trigonal Zn₃S₂Se (space group P3m1, #156), +4.5% biaxial (0001) strain at constant perpendicular cell length; Stillinger-Weber (force field); strain energy: 46.97 meV atom⁻¹; average in-plane stress (σ_xx + σ_yy)/2 (tensile > 0): 7.545 GPa
trigonal IrTe₂; r2SCAN+rVV10 (remark: doubtful: it includes the strain energy of another functional's geometry); E_f: -0.32 eV atom⁻¹
CsCl-type LiPd; GGA-PBE (remark: without LO-TO splitting); highest phonon wavenumber at q = 0 (without LO–TO splitting): 365 cm⁻¹
rocksalt NaCl; vdW-DF-C09; calculated smallest direct gap: 5.225 eV; vs experiment: band gap 8.5 eV (NaCl type)
AlB2-type VB₂, +1.6% uniaxial strain parallel to [11̄00]; PET-OMat-S (machine-learned potential); volume per atom: 7.9 Å3/atom; vs experiment: unstrained VB2 (P6/mmm): volume 7.82 Å³/atom (diffraction)
hexagonal CoSi₂ (space group P6/mmm, #191); GGA-PBEsol; mass per unit volume: 5.253 g/cm^3; mean NN distance: 2.411 Å; a-axis lattice constant: 4.123 Å; c lattice constant: 2.471 Å; smallest separation between any cobalt atom and another atom: 2.471 Å; vs experiment: CoSi2 (cubic, Fm-3m): density 4.95 g/cm³
AlN (space group F-43m), +1.5% uniaxial strain along [111]; PBE+D4; lowest q = 0 optical phonon frequency ν_opt (minus sign if imaginary): 639.7 cm⁻¹; orientationally averaged electronic relative permittivity ε_r,∞: 4.597; mean long-wavelength refractive index: 2.144; optical birefringence (extraordinary minus ordinary): 0.014; vs experiment: unstrained AlN (P63mc): refractive index 2.11 (at 1550 nm, 300 K); unstrained AlN (zinc blende, F-43m): electronic permittivity 4.2
Ag2FBr (space group Pmmn); PET-MAD-S 1.6 (machine-learned potential); E_f: -0.85 eV atom⁻¹
orthorhombic Zr₂SiGe (space group Pmn2₁, #31); LDA; volume per atom: 17.4 Å3/atom
trigonal TaSi₃C₄ (space group P3m1, #156); revTPSS; DOS within ~0.4 eV of E_F: 0.156 states/eV per atom
RuIr2Co (space group C2/m); BLYP; net magnetization: 0.31 μB/atom
orthorhombic HfTiO₄ (space group Cmmm, #65); HSE; calculated E_gap: 3.75 eV; vs experiment: HfTiO4 (orthorhombic, Pbcn): optical gap 3.42 eV (film, annealed, indirect allowed transition, XPS Hf:Ti 0.38:0.62, optical absorption)
cubic In₄Sb₃P (space group P4̄3m, #215); r²SCAN (remark: without LO-TO splitting); highest phonon wavenumber at q = 0 (without LO–TO splitting): 274 cm⁻¹
monoclinic Ti₄PtNi₃Si₄ (space group Pm, #6); vdW-DF-cx (remark: doubtful: the average over energy may be far from the value at the Fermi level itself, and can even change the other way); DOS within ~0.4 eV of E_F: 0.512 states/eV per atom
trigonal Cd₅HgS₃Te₃ (space group P3m1, #156), ε_biax = +2% in the (112̄0) plane; MACE-MPA-0 (machine-learned potential); volume per atom: 32.3 Å3/atom
ZnSiN2 (space group R3m), -2.4% biaxial strain in the (0001) plane; PBE0@PBE; calculated E_gap: 2.97 eV